Calculations on RbN3 (rubidium azide) (R-3m) with DFT (PBEsol) yield an elastic constant C33 of 39.11 GPa, an elastic constant C44 of 2.49 GPa, a Poisson's ratio from the Hill-averaged bulk and shear moduli of 0.387, a polycrystalline longitudinal sound velocity of 3.030 km s⁻¹, a S-wave velocity of the polycrystalline material of 1.303 km s⁻¹ and a θD^el of 153.9 K.
Calculations on ordered Hf0.5Ti0.5C (P4/mmm) with r2SCAN meta-GGA yield an elastic constant C33 of 522.4 GPa, an elastic constant C44 of 183.6 GPa, a direction-averaged Drude plasma frequency of 3.586 eV, a Drude plasma frequency for light polarized in the basal plane of 3.521 eV, an ωp ∥ c of 3.713 eV and a direction-averaged ρλ of 26.80 10⁻¹⁶ Ω m².
Calculations on ordered Mg0.5Zn0.5Te (P-4m2) (ε_biax = -4.5% in the (001) plane) with DFT (PBEsol) yield an elastic constant C33 of 80.03 GPa, an elastic constant C44 of 17.48 GPa, an E(ε) − E(0) of 22.42 meV atom⁻¹, a Poisson's ratio from the Hill-averaged bulk and shear moduli of 0.376, a polycrystalline longitudinal sound velocity of 3.770 km s⁻¹ and a S-wave velocity of the polycrystalline material of 1.682 km s⁻¹.
With DFT (PBEsol), we obtain for GaBP2 (P3m1) an elastic constant C33 of 310.8 GPa, an elastic constant C44 of 66.13 GPa, a Poisson's ratio from the Hill-averaged bulk and shear moduli of 0.207, a Vickers hardness (empirical model) of 12.31 GPa, a polycrystalline longitudinal sound velocity of 7.617 km s⁻¹ and a S-wave velocity of the polycrystalline material of 4.630 km s⁻¹.
Calculations on alpha-beryllium oxide (under 5 GPa) with DFT (PBEsol) yield an elastic constant C33 of 504.9 GPa, an elastic constant C44 of 140.2 GPa, a Poisson's ratio from the Hill-averaged bulk and shear moduli of 0.228, a polycrystalline longitudinal sound velocity of 12.06 km s⁻¹, a S-wave velocity of the polycrystalline material of 7.160 km s⁻¹ and a θD^el of 1250 K. Experiment gives BeO (P63mc) at ambient pressure a transverse speed of sound of 7059 m/s (ceramic, 99.5% pure, density 2.86 g/cm3, goniometric acoustic velocity) and a Debye temperature of 1173 K. Experiment gives BeO (hexagonal, P63mc) at ambient pressure a Poisson's ratio of 0.26 (ceramic, 99.5% pure). Experiment gives BeO (wurtzite, P63mc) at ambient pressure a C33 of 491.6 GPa (single crystal, 298 K, adiabatic), a C44 of 147.7 GPa (single crystal, 298 K, adiabatic) and a longitudinal speed of sound of 12.391 km/s (298 K, Hill average from single-crystal constants, ultrasonic pulse).
Calculations on YAgO2 (P63/mmc) with DFT (PBEsol) yield an elastic constant C33 of 268.4 GPa, an elastic constant C44 of 9.98 GPa and a Poisson's ratio from the Hill-averaged bulk and shear moduli of 0.379.
Calculations on CuAl (R-3m) with DFT (PBEsol) yield an elastic constant C33 of 228.8 GPa, an elastic constant C44 of 62.56 GPa, a Poisson's ratio from the Hill-averaged bulk and shear moduli of 0.313, a polycrystalline longitudinal sound velocity of 5.704 km s⁻¹, a S-wave velocity of the polycrystalline material of 2.977 km s⁻¹ and a θD^el of 416.2 K.
Calculations on Ta2HfC3 (I4/mmm) with DFT (PBEsol) yield an elastic constant C33 of 704.4 GPa, an elastic constant C44 of 190.0 GPa, a direction-averaged Drude plasma frequency of 6.783 eV, a Drude plasma frequency for light polarized in the basal plane of 6.660 eV, an ωp ∥ c of 7.022 eV and a direction-averaged ρλ of 9.142 10⁻¹⁶ Ω m².
Calculations on WTe2 (tungsten ditelluride) (R3m) with rev-vdW-DF2 yield an elastic constant C33 of 40.19 GPa, an elastic constant C44 of 16.97 GPa and a Poisson's ratio from the Hill-averaged bulk and shear moduli of 0.206.
Calculations on Ti2VCN2 (I4mm) with DFT (PBEsol) yield an elastic constant C33 of 638.2 GPa, an elastic constant C44 of 182.4 GPa, a direction-averaged Drude plasma frequency of 5.562 eV, a Drude plasma frequency for light polarized in the basal plane of 6.371 eV, an ωp ∥ c of 3.409 eV and a direction-averaged ρλ of 8.001 10⁻¹⁶ Ω m².
Calculations on Al3NAs2 (I-4m2) with DFT (PBEsol) yield an elastic constant C33 of 109.6 GPa, an elastic constant C44 of 52.88 GPa, a Poisson's ratio from the Hill-averaged bulk and shear moduli of 0.289, a Vickers hardness (empirical model) of 7.026 GPa, a polycrystalline longitudinal sound velocity of 6.404 km s⁻¹ and a S-wave velocity of the polycrystalline material of 3.486 km s⁻¹.
Calculations on HfTi2C2N (P-3m1) with DFT (PBEsol) yield an elastic constant C33 of 522.8 GPa, an elastic constant C44 of 206.2 GPa, a direction-averaged Drude plasma frequency of 5.109 eV, a Drude plasma frequency for light polarized in the basal plane of 5.251 eV, an ωp ∥ c of 4.813 eV and a direction-averaged ρλ of 12.89 10⁻¹⁶ Ω m².
Calculations on TaMoN (P4/nmm) with DFT (PBEsol) yield an elastic constant C33 of 561.0 GPa, an elastic constant C44 of 147.6 GPa, a Poisson's ratio from the Hill-averaged bulk and shear moduli of 0.265, a polycrystalline longitudinal sound velocity of 6.582 km s⁻¹, a S-wave velocity of the polycrystalline material of 3.723 km s⁻¹ and a θD^el of 536.0 K.
With DFT (PBEsol), we obtain for Sr2NI (strontium nitride iodide) (R-3m) an elastic constant C33 of 84.80 GPa, an elastic constant C44 of 25.76 GPa, a Poisson's ratio from the Hill-averaged bulk and shear moduli of 0.250, a polycrystalline longitudinal sound velocity of 4.092 km s⁻¹, a S-wave velocity of the polycrystalline material of 2.361 km s⁻¹ and a θD^el of 262.9 K.
With DFT (PBEsol), we obtain for 2H-zinc sulfide (+1% strain applied along the [0001] axis) an elastic constant C33 of 150.2 GPa, an elastic constant C44 of 28.28 GPa, an E(ε) − E(0) of 0.534 meV atom⁻¹, a σ (uniaxial, tension positive) of 1.246 GPa, a Poisson's ratio from the Hill-averaged bulk and shear moduli of 0.308 and a polycrystalline longitudinal sound velocity of 5.414 km s⁻¹. Experiment gives unstrained ZnS (P63mc) a C33 of 140.8 GPa, a C44 of 29 GPa (single crystal, ultrasonic) and a Poisson's ratio of 0.31 (single crystal). Experiment gives unstrained ZnS (sphalerite, F-43m) a longitudinal speed of sound of 5.38 km/s (isotropic polycrystal average).
With DFT (PBEsol), we obtain for hexagonal zinc telluride (P63mc) an elastic constant C33 of 99.77 GPa, an elastic constant C44 of 19.50 GPa, a Poisson's ratio from the Hill-averaged bulk and shear moduli of 0.297, a polycrystalline longitudinal sound velocity of 3.783 km s⁻¹, a S-wave velocity of the polycrystalline material of 2.034 km s⁻¹ and a θD^el of 222.8 K. In experiments on ZnTe (F-43m), the Poisson's ratio is 0.3 (isotropic average of measured elastic constants) and the longitudinal speed of sound is 3.8 km/s (298 K). In experiments on ZnTe (zincblende, F-43m), the Debye temperature is 223 K (from elastic constants, low-temperature limit).
Calculations on TiNbAlC (P-6m2) with DFT (PBEsol) yield an elastic constant C33 of 289.7 GPa, an elastic constant C44 of 132.0 GPa, a Poisson's ratio from the Hill-averaged bulk and shear moduli of 0.212, a polycrystalline longitudinal sound velocity of 7.843 km s⁻¹, a S-wave velocity of the polycrystalline material of 4.742 km s⁻¹ and a θD^el of 648.9 K.
Calculations on 2H-SnS2 (P-3m1) (at 1 GPa) with PBE+D3(BJ) yield an elastic constant C33 of 42.96 GPa, an elastic constant C44 of 15.17 GPa and a Poisson's ratio from the Hill-averaged bulk and shear moduli of 0.252. In experiments on SnS2 (2H (also labelled 1T), trigonal berndtite, P-3m1) at ambient pressure, the C33 is 39 GPa (single crystal, 295 K, rho*v_L^2 from time-domain Brillouin scattering velocity).
With DFT (PBEsol), we obtain for rhombohedral germanium telluride (ε_biax = +2% in the (0001) plane) an elastic constant C33 of 54.19 GPa, an elastic constant C44 of 18.86 GPa, an E(ε) − E(0) of 6.342 meV atom⁻¹, a mean in-plane stress σ∥ (positive = tensile) of 1.903 GPa, a Poisson's ratio from the Hill-averaged bulk and shear moduli of 0.261 and a polycrystalline longitudinal sound velocity of 3.369 km s⁻¹. As measured, unstrained GeTe (R3m) has a Poisson's ratio of 0.27 (resonant ultrasound spectroscopy at room temperature) and a longitudinal speed of sound of 3.3 km/s (polycrystal, resonant ultrasound spectroscopy).
Calculations on W2RhAl5 (P4/mmm) with DFT (PBEsol) yield an elastic constant C33 of 272.2 GPa, an elastic constant C44 of 96.00 GPa, a Poisson's ratio from the Hill-averaged bulk and shear moduli of 0.308, a polycrystalline longitudinal sound velocity of 5.670 km s⁻¹, a S-wave velocity of the polycrystalline material of 2.986 km s⁻¹ and a θD^el of 405.3 K.
With DFT (PBEsol), we obtain for zircon-type lutetium phosphate (under 6 GPa) an elastic constant C33 of 414.3 GPa, an elastic constant C44 of 86.72 GPa, a Poisson's ratio from the Hill-averaged bulk and shear moduli of 0.324, a polycrystalline longitudinal sound velocity of 6.546 km s⁻¹, a S-wave velocity of the polycrystalline material of 3.343 km s⁻¹ and a θD^el of 500.6 K. As measured, LuPO4 (I41/amd) at ambient pressure has a C33 of 382 GPa (Brillouin scattering), a C44 of 84.6 GPa (Brillouin scattering), a Poisson's ratio of 0.31 (Hill average of elastic constants measured by Brillouin scattering), a longitudinal speed of sound of 6.4 km/s (as a Hill average, from the elastic constants), a transverse speed of sound of 3.35 km/s (as a Hill average, from the elastic constants) and a Debye temperature of 495 K (as a Hill average, from the elastic constants).
With DFT (PBEsol), we obtain for ordered GaP0.5As0.5 (P3m1) an elastic constant C33 of 170.7 GPa, an elastic constant C44 of 38.13 GPa, a Poisson's ratio from the Hill-averaged bulk and shear moduli of 0.244, a Vickers hardness (empirical model) of 7.121 GPa, a polycrystalline longitudinal sound velocity of 5.402 km s⁻¹ and a S-wave velocity of the polycrystalline material of 3.143 km s⁻¹.
With r2SCAN meta-GGA, we obtain for RhAl (rhodium aluminide) (P63/mmc) an elastic constant C33 of 355.0 GPa, an elastic constant C44 of 59.84 GPa, a direction-averaged Drude plasma frequency of 6.740 eV, a Drude plasma frequency for light polarized in the basal plane of 6.021 eV, an ωp ∥ c of 7.986 eV and a direction-averaged ρλ of 7.521 10⁻¹⁶ Ω m².
Calculations on HfZr2NbN4 (I-4m2) with r2SCAN meta-GGA yield an elastic constant C33 of 599.6 GPa, an elastic constant C44 of 115.6 GPa, a Poisson's ratio from the Hill-averaged bulk and shear moduli of 0.265, a polycrystalline longitudinal sound velocity of 7.318 km s⁻¹, a S-wave velocity of the polycrystalline material of 4.136 km s⁻¹ and a θD^el of 605.0 K.
Calculations on AlBN2 (R3m) with DFT (PBEsol) yield an elastic constant C33 of 673.0 GPa, an elastic constant C44 of 120.5 GPa, a Poisson's ratio from the Hill-averaged bulk and shear moduli of 0.264, a Vickers hardness (empirical model) of 21.34 GPa, a polycrystalline longitudinal sound velocity of 11.51 km s⁻¹ and a S-wave velocity of the polycrystalline material of 6.515 km s⁻¹.
Calculations on TaTiMo (P3m1) with r2SCAN meta-GGA yield an elastic constant C33 of 260.9 GPa, an elastic constant C44 of 90.23 GPa, a direction-averaged Drude plasma frequency of 4.867 eV, a Drude plasma frequency for light polarized in the basal plane of 4.351 eV, an ωp ∥ c of 5.762 eV and a direction-averaged ρλ of 8.648 10⁻¹⁶ Ω m².
Calculations on Nb2C (P-3m1) with r2SCAN meta-GGA yield an elastic constant C33 of 446.0 GPa, an elastic constant C44 of 78.29 GPa, a direction-averaged Drude plasma frequency of 3.104 eV, a Drude plasma frequency for light polarized in the basal plane of 3.009 eV, an ωp ∥ c of 3.286 eV and a direction-averaged ρλ of 25.47 10⁻¹⁶ Ω m².
With DFT (PBEsol), we obtain for AlBNAs (R3m) (-3% strain applied along the [0001] axis) an elastic constant C33 of 381.5 GPa, an elastic constant C44 of 73.38 GPa, an E(ε) − E(0) of 12.25 meV atom⁻¹, a σ (uniaxial, tension positive) of -10.69 GPa, a Poisson's ratio from the Hill-averaged bulk and shear moduli of 0.240 and a polycrystalline longitudinal sound velocity of 8.378 km s⁻¹.
With DFT (PBEsol), we obtain for TiMoVC2 (R3m) an elastic constant C33 of 457.8 GPa, an elastic constant C44 of 111.2 GPa, a direction-averaged Drude plasma frequency of 4.197 eV, a Drude plasma frequency for light polarized in the basal plane of 4.182 eV, an ωp ∥ c of 4.227 eV and a direction-averaged ρλ of 13.32 10⁻¹⁶ Ω m².
With DFT (PBEsol), we obtain for CdAlGaS4 (I-4) an elastic constant C33 of 56.35 GPa, an elastic constant C44 of 34.08 GPa, an ω_max(Γ) of the simulation cell of 443.1 1/cm, an enthalpy of mixing ΔH_mix from the I-4 end members CdGa2S4 and CdAl2S4 of 0.577 meV atom⁻¹, a Poisson's ratio from the Hill-averaged bulk and shear moduli of 0.268 and a polycrystalline longitudinal sound velocity of 4.452 km s⁻¹.
With DFT (PBEsol), we obtain for BaLi5 (P6/mmm) an elastic constant C33 of 17.22 GPa, an elastic constant C44 of 4.69 GPa, a direction-averaged Drude plasma frequency of 3.404 eV, a Drude plasma frequency for light polarized in the basal plane of 2.513 eV, an ωp ∥ c of 4.705 eV and a direction-averaged ρλ of 18.72 10⁻¹⁶ Ω m².
With DFT (PBEsol), we obtain for NaZnP (P4/nmm) an elastic constant C33 of 80.31 GPa, an elastic constant C44 of 26.56 GPa, a Poisson's ratio from the Hill-averaged bulk and shear moduli of 0.255, a polycrystalline longitudinal sound velocity of 4.942 km s⁻¹, a S-wave velocity of the polycrystalline material of 2.835 km s⁻¹ and a θD^el of 355.6 K.